Crystal & Space group & System & Theory & Remark & Result & measured \\
\hline
HfZr$_2$RuN$_4$ & P$\bar{6}$m2, #187 & - & r2SCAN & - & atomic volume 11 Å^3/atom & - \\
RbCaH$_2$F & P4/mmm, #123 & - & DSH & - & calculated minimum direct band gap 6.168 eV & - \\
SnSi3 & Pmmn & -4.5% uniaxial strain along [010] & WC & - & atomic volume 23 Å^3/atom & - \\
Rb$_2$CdGeS$_4$ & I$\bar{4}$, #82 & - & MACE-MPA-0 (machine-learned potential) & without LO-TO splitting & highest phonon wavenumber at q = 0 (without LO–TO splitting) 337 1/cm & - \\
CuNCO & Cmcm, #63 & - & SCAN+rVV10 & - & atomic volume 12 Å^3/atom & - \\
HfZr3C4 & I4/mmm & - & PBEsol & - & formation energy from the elements -1.0 eV per atom & - \\
Mn$_3$Ni & Pm$\bar{3}$m, #221 & - & PBEsol & doubtful & lowest zone-centre optic mode frequency (negative when imaginary) 57.85 1/cm & - \\
InAl$_2$BAs$_4$ & Amm2, #38 & - & r2SCAN & - & average electron effective mass 0.17 m_0 & - \\
SiCN2 & Pmn21 & +3% biaxial strain in the (001) plane & r²SCAN+D3(BJ)-ATM & - & calculated energy band gap 2.1 eV & - \\
Ta$_2$W$_2$Ru & P$\bar{1}$, #2 & - & PBEsol & - & a-axis lattice constant 2.788 Å; unit-cell edge length b 4.408 Å; c lattice constant 6.906 Å; mass per unit volume 17.32 g/cm^3; average distance from each atom to its closest neighbor 2.700 Å; average distance between Ru and its 8 nearest neighbours 2.747 Å & - \\
Sr$_2$ZnO$_2$Br$_2$ & C2/m, #12 & - & HSE06 & - & calculated energy band gap 5.1 eV & - \\
TaAg$_2$ & Cmcm, #63 & - & SevenNet-0 (machine-learned potential) & - & Θ$_D$ (elastic) 214.2 K & - \\
RhNiP & F$\bar{4}$3m, #216 & on the lattice of CuNiP & r2SCAN & - & net spin moment 0.0 μ_B/atom & - \\
4H-ZnS & P63mc & at 2.5 GPa & DD-RSH-CAM & - & calculated energy band gap 4.1 eV & ZnS (4H, P63mc) at ambient pressure: band gap 3.85 eV \\
K$_2$BaSnI$_6$ & R3, #146 & - & PBEsol & - & lowest zone-centre optic mode frequency (negative when imaginary) 25.49 1/cm; mean electronic dielectric constant ε$_∞$ 4.001; direction-averaged n(0) 2.000 & - \\
ordered In$_{0.5}$Ga$_{0.5}$P$_{0.5}$Sb$_{0.5}$ & R3m, #160 & +1.2% uniaxial strain along [0001] & WC & - & density of states within about 0.2 eV of the Fermi energy 0.082 states/eV per atom; strain energy E$_s$ 1.179 meV per atom; uniaxial stress (+ tensile, − compressive) 1.117 GPa & - \\
CdPbSb$_2$ & I$\bar{4}$2d, #122 & - & PET-OMAD-S (machine-learned potential) & - & formation energy from the elements 0.1 eV per atom & - \\
cubic CaF$_2$ & - & - & PBEsol & - & atomic volume 13 Å^3/atom & volume 13.58 Å³/atom (diffraction) \\
CsAlC2S6 & R-3 & - & PBEsol+D3(BJ) & - & formation energy from the elements -0.5 eV per atom & - \\
MgScAlS$_4$ & Imma, #74 & - & PBEsol & doubtful & mean electronic dielectric constant ε$_∞$ 6.540; average κ$_L$ at room temperature 9.698 W/m-K; isotopically pure lattice thermal conductivity κ$_{pure}$ at room temperature, averaged over x, y and z 9.756 W/m-K; direction-averaged n(0) 2.557 & - \\
Nb$_2$Ni & I4/mcm, #140 & - & r2SCAN & - & formation energy from the elements -0.2 eV per atom & - \\
LuInGa$_2$N$_4$ & P3m1, #156 & - & r2SCAN & - & average electron effective mass 0.16 m_0 & - \\
ordered Sr$_{0.2}$Ca$_{0.8}$O & C2/m, #12 & - & rigid-ion Morse (force field) & - & B$_0$ 108 GPa & - \\
La3Sb2S & P-3m1 & - & r2SCAN & - & ρ(300 K) 48 μΩ cm & - \\
Cd$_6$HgSe$_3$Te$_4$ & R3m, #160 & - & HSE06 & - & formation energy from the elements -0.6 eV per atom & - \\
AsSBr & P2$_1$/m, #11 & - & DD-RSH-CAM & - & calculated minimum direct band gap 2.141 eV & - \\
YLu$_3$Co$_4$ & Cm, #8 & - & MS-B86bl & - & density of states within about 0.4 eV of the Fermi energy 1.068 states/eV per atom & - \\
WTi$_3$C$_4$ & I4/mmm, #139 & - & r2SCAN & - & density of states within about 0.2 eV of the Fermi energy 0.282 states/eV per atom & - \\
BaMg$_6$In$_2$ & P4/mmm, #123 & - & PBEsol & - & density of states within about 0.2 eV of the Fermi energy 0.439 states/eV per atom & - \\
ScPt$_2$Si$_2$ & C2/m, #12 & - & PBEsol & - & density of states within about 0.2 eV of the Fermi energy 0.330 states/eV per atom; G$_{VRH}$ 64.00 GPa; Young's modulus (Voigt–Reuss–Hill average) 170.7 GPa; intraband plasma frequency ω$_p$ (isotropic average) 4.599 eV; directionally averaged resistivity–mean free path product 16.04 10⁻¹⁶ Ω m²; Voigt-Reuss-Hill Poisson ratio ν$_{VRH}$ 0.333 & - \\
Zr$_2$As$_2$S & I4/mmm, #139 & - & PET-MAD-S 1.6 (machine-learned potential) & - & atomic volume 33 Å^3/atom & - \\
K$_4$InI$_3$Br$_2$ & C2/m, #12 & +3% uniaxial strain along [010], other dimensions held & DD-r²SCANH & - & calculated minimum direct band gap 4.752 eV & - \\